Within HSE06 hybrid DFT, AgYCaTeSe2 [Cmcm] is found to have a theoretical band-gap energy of 1.61 eV.
Li3Ce2AgSe6 [C2/m] was studied in HSE06 hybrid DFT, where its theoretical band-gap energy equals 1.36 eV.
MnCa3P3 [Imm2] was studied in HSE06 hybrid DFT, where its theoretical band-gap energy equals 0.00 eV.
Within r2SCAN meta-GGA, Y5Ag2Ga2 [Cmce] is found to have a theoretical band-gap energy of 0.00 eV.
Within HSE06 hybrid DFT, CoHPO3·H2O [Pca21] is found to have a theoretical band-gap energy of 4.59 eV.
CuP2 [P21/c] was studied in HSE06 hybrid DFT, where its theoretical band-gap energy equals 1.53 eV. As measured, CuP2 (P21/c) has a band gap of 1.51 eV (optical absorption edge at room temperature).
Within r2SCAN meta-GGA, SnIr2Ta2Ge [Pm] is found to have a theoretical band-gap energy of 1.11 eV.
CaAgCsBr4 [P21/m] was studied in HSE06 hybrid DFT, where its theoretical band-gap energy equals 4.41 eV.
Within HSE06 hybrid DFT, NbHf4N5 [I4/m] is found to have a theoretical band-gap energy of 0.00 eV.
SnTmRbI6 [P312] was studied in HSE06 hybrid DFT (remark: 4f levels left out), where its theoretical band-gap energy equals 3.58 eV.
Sn2SiS4 [P21/c] was studied in HSE06 hybrid DFT, where its theoretical band-gap energy equals 2.51 eV. Experimentally, it has a band gap of 2.0 eV (monoclinic).
Li4PtIrO6 [C2] was studied in r2SCAN meta-GGA, where its theoretical band-gap energy equals 0.46 eV.
Within r2SCAN meta-GGA, Co2AuS4 [Fd-3m] is found to have a theoretical band-gap energy of 0.00 eV.
Within r2SCAN meta-GGA, Zn3AgCo2 [Cmmm] is found to have a theoretical band-gap energy of 0.00 eV.
Zn7Au3Ag2 [P2/m] was studied in r2SCAN meta-GGA, where its theoretical band-gap energy equals 0.00 eV.
CsNiSe2O8 [R-3] was studied in HSE06 hybrid DFT, where its theoretical band-gap energy equals 2.26 eV.